First-principles data

SnSi4C5 in P3m1 was studied in MACE-MPA-0 (machine-learned potential), where its volume equals 12 Å³/atom. Ru2Pd2GeSi3 in Pm was studied in DFT-PBE, where its volume equals 15 Å³/atom. In the lab, unstrained TiMn2 (P63/mmc) shows a volume of 13.27 Å³/atom (diffraction). Within PET-OMat-S (machine-learned potential), TiMn2 in P63/mmc (+1% biaxial strain in the (0001) plane) is found to have a volume of 13 Å³/atom. TaMoS3Se in P3m1 was studied in r2SCAN+rVV10, where its volume equals 19 Å³/atom. When ZnSiO3 (C2/c) at ambient pressure is measured, the volume is 11.05 Å³/atom (diffraction). ZnSiO3 in No. 12 (under 6 GPa) was studied in PET-OMAD-S (machine-learned potential), where its volume equals 10 Å³/atom. HfCoSi in No. 216 ((110) biaxial strain, ε = -0.75%) was studied in PET-OMat-S (machine-learned potential), where its volume equals 16 Å³/atom. Within DFT-r2SCAN, Ti4CN3 in Pmmm (at 3 GPa) is found to have a volume of 10 Å³/atom. Ga2AlAs3 in No. 156 was studied in PET-OMat-S (machine-learned potential), where its volume equals 24 Å³/atom.